{"formula": "BeB2Se4", "sg": "I-4", "xc": "r2SCAN meta-GGA", "shear modulus G [GPa]": 62, "tensile modulus [GPa]": 147}
{"formula": "V4FeZnB4", "sg": "P4/m", "xc": "r2SCAN meta-GGA", "shear modulus G [GPa]": 182, "tensile modulus [GPa]": 438}
{"formula": "Gd2(CN2)3", "sg": "C2/m", "xc": "r2SCAN+rVV10", "shear modulus G [GPa]": 43, "tensile modulus [GPa]": 113}
{"formula": "ScZrN2", "sg": "R-3m", "xc": "r2SCAN meta-GGA", "shear modulus G [GPa]": 174, "tensile modulus [GPa]": 419}
{"formula": "TlGd2", "sg": "P63/mmc, hexagonal", "xc": "r2SCAN meta-GGA", "shear modulus G [GPa]": 27, "tensile modulus [GPa]": 68}
{"formula": "Tc2MnCaO6", "sg": "R3, rhombohedral", "xc": "r2SCAN meta-GGA", "shear modulus G [GPa]": 76, "tensile modulus [GPa]": 201}
{"formula": "GaNiLa", "sg": "P-62m, hexagonal", "xc": "r2SCAN meta-GGA", "shear modulus G [GPa]": 31, "tensile modulus [GPa]": 83}
{"formula": "fergusonite TaYO4", "sg": "C2/c, monoclinic", "xc": "r2SCAN meta-GGA", "shear modulus G [GPa]": 77, "tensile modulus [GPa]": 199, "measured": "TaYO4 (P2/c): Young's modulus = 182 GPa (film, nanoindentation)"}
{"formula": "IrBiSe", "sg": "P21/c, monoclinic", "xc": "r2SCAN meta-GGA", "shear modulus G [GPa]": 45, "tensile modulus [GPa]": 119}
{"formula": "YLa3N4", "sg": "R-3m, rhombohedral", "xc": "r2SCAN meta-GGA", "shear modulus G [GPa]": 80, "tensile modulus [GPa]": 201}
{"formula": "Pd4Se", "sg": "P-421c, tetragonal", "xc": "r2SCAN meta-GGA", "shear modulus G [GPa]": 39, "tensile modulus [GPa]": 107}
{"formula": "GaPdHf", "sg": "P-6m2, hexagonal", "xc": "GGA-PBE", "shear modulus G [GPa]": 51, "tensile modulus [GPa]": 137}